Computed values

1. K14Fe2O9 [P1]: PBE+U average volume per atom 22.8 Å³ per atom
2. CuAu-ordered In0.5Ga0.5Sb [P-4m2]: LAK structural energy difference relative to the P3m1 form -18.23 meV atom⁻¹
3. HfZr3O8 [P-42m], -3% biaxial strain in the (110) plane: RPBE calculated minimum vertical band gap 4.137 eV
4. AlTa8TiC6 [P-6m2], +1.2% (0001) biaxial strain: GGA-PBEsol εzz (z normal to the (0001) plane) -0.797 %
5. InCdScO4 [R3m], -3% (11-20) biaxial strain: GGA-PBEsol calculated band gap Eg 1.26 eV
6. NiCo7Fe8 [P4/mmm]: EAM (force field) average volume per atom 11.4 Å³ per atom
7. AlWN2 [P3m1], -1.2% (0001) biaxial strain: GGA-PBE calculated band gap Eg 0.00 eV
8. InAlGaAs3 [Cm]: GGA-PBE average volume per atom 25.5 Å³ per atom
9. Cr2WB3 [Amm2], +1% (001) biaxial strain: GGA-PBEsol longest B–neighbour distance in the first coordination sphere 1.843 angstrom, εzz (z normal to the (001) plane) -0.667 %
10. LiGe2C4 [Amm2]: GGA-PBEsol (remark: doubtful: it includes the strain energy of another functional's geometry) formation energy 0.61 eV/atom
11. MoTi3N2 [Imm2], -1.5% axial strain in the [001] direction: GGA-PBEsol average volume per atom 12.1 Å³ per atom
12. NiPtO4 [C2/m], -3% (100) biaxial strain: PBE+D3(BJ) lattice parameter along the a axis 9.114 angstrom, cell parameter along the b axis 2.907 angstrom, lattice parameter c 5.013 angstrom, calculated density 8.113 g/cm3, mean nearest-neighbor separation 1.903 angstrom, shortest bond length from O to its first coordination sphere 1.872 angstrom
13. SnZnO2 [P4mm]: PBE+D3(BJ) average volume per atom 16.8 Å³ per atom
14. hexagonal Ni2In [P63/mmc]: LAK average volume per atom 14.5 Å³ per atom; vs lab value: volume 12.97 Å³/atom (diffraction)
15. ordered Ge0.75Si0.25O2 [C2], +0.8% (010) biaxial strain: PET-MAD-S 1.6+D3(BJ) (machine-learned potential) E_strain 0.243 meV atom⁻¹, mean in-plane normal stress in the tension-positive convention 0.354 GPa
16. monoclinic ZrO2 [P21/c]: GGA-PBEsol calculated density 5.866 g/cm3, mean nearest-neighbor separation 2.083 angstrom, lattice parameter along the a axis 5.128 angstrom, cell parameter along the b axis 5.212 angstrom, lattice parameter c 5.295 angstrom, lattice parameter β (conventional cell) 99.61 deg; vs lab value: density 5850 kg/m³ (monoclinic baddeleyite, 298 K), a = 5.147, b = 5.204, c = 5.313 Å (X-ray powder diffraction, on the paper's own axes)
17. In5YN6 [P2/m]: LAK (remark: doubtful: it includes the strain energy of another functional's geometry) formation energy -0.27 eV/atom
18. ScInO3 [R3m]: GGA-PBEsol average electron effective mass 0.29 mₑ
19. Ir3Ge7 [Im-3m], +1% axial strain in the [001] direction: r²SCAN average volume per atom 16.6 Å³ per atom
20. InY2AlN4 [P3m1], +1% biaxial strain in the (0001) plane: GGA-PBEsol εzz (z normal to the (0001) plane) -1.398 %
21. ordered Hf0.5Zr0.5Se2 [P21/m]: HSE06@PBE calculated minimum vertical band gap 1.636 eV
22. AlTlMg2 [F-43m]: r²SCAN DOS within ~0.2 eV of EF 0.405 states/eV per atom
23. AuScSi [P-6m2], -0.5% (0001) biaxial strain: PET-MAD-S 1.6 (machine-learned potential) average volume per atom 17.6 Å³ per atom; vs lab value: unstrained AuScSi (P-6m2): volume 17.42 Å³/atom (diffraction)
24. In3La [Pm-3m]: LDA average volume per atom 25.2 Å³ per atom